{"formula": "In2Ti2O7", "sg": "C2/m, #12", "xc": "r²SCAN", "density [g/cm³]": 4.82, "energy above competing phases [meV/atom]": 33, "cohesive energy [eV/atom]": 5.72}
{"formula": "TiGeMoO6", "sg": "Pmn21, #31", "xc": "r²SCAN+U", "calculated least direct gap [eV]": 0.95}
{"formula": "cobalt(III) phosphate", "sg": "Pnma, #62", "xc": "r²SCAN+U", "mass that the first step gives off as O2 [%]": 5.2}
{"formula": "Li4Hg2O3", "sg": "C2/m, #12", "xc": "r²SCAN", "shear modulus [GPa]": 17, "Young's modulus [GPa]": 46}
{"formula": "Sr4Ni2O7", "sg": "Cmce, #64", "xc": "r²SCAN+U", "shear modulus [GPa]": 62, "Young's modulus [GPa]": 156}
{"formula": "Zn3VO5", "sg": "C2/m", "xc": "r²SCAN+U", "volume [Å³ per atom]": 10.4}
{"formula": "cubic hafnium oxide", "sg": "Fm-3m, #225", "xc": "r²SCAN", "shear modulus [GPa]": 123, "Young's modulus [GPa]": 321, "measured": "HfO2 (P21/c): shear modulus = 109.2 GPa (powder, sonic resonance at room temperature); HfO2 (monoclinic, P21/c): Young's modulus = 240 GPa (298 K)"}
{"formula": "MnGaPo2", "sg": "P-3m1, #164", "xc": "r²SCAN", "net moment [μB per atom]": 0.00}